Simulation summary

compound  symmetry  case  theory  result  measured
Rb2TeCl2Br4  I4/m  -  PET-OMAD-S (machine-learned potential)  formation energy per atom -1.22 eV per atom  -
antiperovskite Cu<sub>4</sub>N  -  -  PBEsol+SOC  near-Fermi-level density of states (DOS, window half-width ≈ 0.4 eV) 0.343 states/eV per atom  -
tricalcium tungstate  R-3, #148  S<sub>O</sub> (site 2 of 2), substitution level 1/24  DD-r2SCANH  computed widest band gap in the vicinity of the Fermi level 4.924 eV; computed electronic gap between occupied and empty levels 4.924 eV  undoped Ca3WO6 (P21/c): band gap = 3.6 eV (powder, diffuse reflectance)
Sc<sub>12</sub>ZrIn<sub>3</sub> intermetallic  P4/mmm, #123  -  DFT-r2SCAN  near-Fermi-level density of states (DOS, window half-width ≈ 0.4 eV) 1.327 states/eV per atom  -